Within optPBE-vdW, monoclinic Na2ScTiS4 in P2/m is found to have a formation energy of -1.72 eV per atom.
Within MS1, tetragonal Pb2ZrO4 in I4/mmm is found to have a formation energy of -2.02 eV per atom.
trigonal ordered GaTe0.5S0.5 in P3m1 (P3m1 order with 17% unlike pairs) was studied in rev-vdW-DF2, where its formation energy equals -0.46 eV per atom.
Within hybrid DFT (HSE06), orthorhombic Pb2MgSbAs in Cmc2_1 is found to have a density of 7.181 g/cm³, a mean distance to the nearest neighbour of 2.837 Å, a lattice constant a of 4.551 Å, a lattice constant b of 16.68 Å, a lattice constant c of 7.744 Å and a mean distance from the As site to its 6 nearest neighbours of 2.947 Å.
tetragonal HfAu4 in I4/m (on the lattice of TiAu4) was studied in MS1, where its density of states within about 0.2 eV of the Fermi level equals 0.221 states/eV per atom.
Within MACE-MPA-0 (machine-learned potential), tetragonal ordered Cd0.8Hg0.2O in I4/m is found to have a shear modulus (Hill average) of 32.72 GPa, a Young's modulus (Hill average) of 89.91 GPa, a Poisson's ratio (Hill average) of 0.374, a longitudinal speed of sound in a polycrystal of 4.324 km/s, a transverse speed of sound in a polycrystal of 1.940 km/s and an elastic Debye temperature of 270.6 K.
orthorhombic K2Au2SnTe4 in C222 was studied in DFT (r2SCAN), where its reflectance at 589 nm equals 32.95 %, its refractive index at 589 nm equals 3.457, its extinction coefficient at 589 nm equals 0.870, its refractive index at 193 nm equals 1.704 and its extinction coefficient at 193 nm equals 1.881.
Within GLLB-SC, tetragonal SiH8 in I-4m2 (at 2 GPa) (remark: doubtful) is found to have a mean electron effective mass of 1.24 electron masses.
tetragonal VNbO4 in P-42_1m was studied in LDA+U, where its net magnetic moment equals 0.33 μB per atom.
orthorhombic Sc2TaNbO8 in Pnc2 (at 12 GPa) was studied in DFT (r2SCAN), where its calculated smallest direct gap equals 3.485 eV.
Within hybrid DFT (HSE06), Ca2LaYGa4Si4 in C2/m is found to have a density of states within about 0.4 eV of the Fermi level of 0.292 states/eV per atom.
Within DFT-PBEsol, rhombohedral In6AlSb7 in R3 is found to have a calculated band gap of 0.00 eV.
monoclinic Rh3Ni7 in C2/m was studied in MACE-MPA-0 (machine-learned potential), where its volume equals 12.1 Å³ per atom.
orthorhombic HfSnO4 in Pmn2_1 (+2% uniaxial strain along [001]) was studied in DFT (r2SCAN), where its lattice constant a equals 3.196 Å, its lattice constant b equals 9.470 Å, its lattice constant c equals 4.892 Å, its density equals 8.102 g/cm³, its mean distance to the nearest neighbour equals 2.072 Å and its shortest distance from O to its first shell of neighbours equals 2.069 Å.
Within PET-OMat-S (machine-learned potential), rhombohedral PbSnHg2Se4 in R3m (remark: without LO-TO splitting) is found to have a highest zone-center phonon frequency of 141 cm⁻¹.
Within DFT (LDA), monoclinic La3Sn4Ge2 in C2/m is found to have a formation energy of -0.60 eV per atom.
L12 LaPd3 was studied in hybrid DFT (HSE06), where its density of states within about 0.4 eV of the Fermi level equals 0.203 states/eV per atom.
Within DFT (r2SCAN), monoclinic CoPt3GeSi3 in Pm (-2.4% biaxial strain in the (010) plane, other dimensions held) is found to have a density of states within about 0.2 eV of the Fermi level of 0.242 states/eV per atom and a mean in-plane stress, positive in tension of -11.61 GPa.
Within DFT (r2SCAN), orthorhombic MgCd3Se3Te in Pmm2 (on the lattice of MgPb3Se3Te) (remark: doubtful: a control may not isolate what it is meant to, or may not be quite as described) is found to have an onset of strong absorption (10 per μm) of 1.951 eV, a reflectance at 589 nm of 33.16 %, a refractive index at 589 nm of 3.593, an extinction coefficient at 589 nm of 0.638, a refractive index at 193 nm of 1.843 and an extinction coefficient at 193 nm of 1.396.
Hf3IrAg2Al3 in P-62m (at 12 GPa) was studied in DFT-PBEsol, where its density of states within about 0.2 eV of the Fermi level equals 0.627 states/eV per atom.
Within DFT (r2SCAN), BaAg2SnSe2Te2 in Fmm2 is found to have a calculated smallest direct gap of 0.542 eV.
Within vdW-DF-cx, Lu4CGa2 in I4/mmm is found to have a density of states within about 0.2 eV of the Fermi level of 0.285 states/eV per atom.
triclinic C10H18Br2N4S2Sn in P-1 (at 0.5 GPa) was studied in DD-PBE0, where its calculated smallest direct gap equals 5.668 eV.
Within vdW-DF-C09, Sr2CuPd3P4 in P-4m2 (+3% biaxial strain in the (001) plane) (remark: doubtful) is found to have a density of states within about 0.2 eV of the Fermi level of 0.414 states/eV per atom.
monoclinic Ni7Cu2 in C2/m was studied in AM05, where its net magnetic moment equals 0.39 μB per atom.
Within DFT (r2SCAN), rhombohedral Nb2W5 in R-3m (+2% biaxial strain in the (11-20) plane) is found to have a density of states within about 0.2 eV of the Fermi level of 0.394 states/eV per atom, an energy relative to the unstrained cell of 16.76 meV/atom and a mean in-plane stress, positive in tension of 7.951 GPa.
tetragonal ZrGaCd2 in I4/mmm was studied in DFT-PBEsol, where its formation energy equals -0.19 eV per atom.
Within MACE-MPA-0 (machine-learned potential), monoclinic Ag3Cd2AsO6 in C2/m is found to have a bulk modulus of 99 GPa.
cubic AuIn2 in Fm-3m (+3% biaxial strain in the (110) plane) was studied in DFT-PBEsol, where its volume equals 24.0 Å³ per atom. In experiments on unstrained AuIn2 (Fm-3m), the volume is 22.91 Å³/atom (diffraction).
Within DFT (r2SCAN), orthorhombic Cd3Hg2S4Te in Imm2 is found to have a formation energy of -0.51 eV per atom.
Within r²SCAN+D3(BJ), monoclinic GeH3BCl5NSi in P2_1/m (at 1 GPa) is found to have a mean electron effective mass of 2.32 electron masses.
Within WC, rhombohedral AgScSeTe in R3m (remark: doubtful: the gap is so narrow that the bands may be inverted) is found to have a mean electron effective mass of 1.28 electron masses.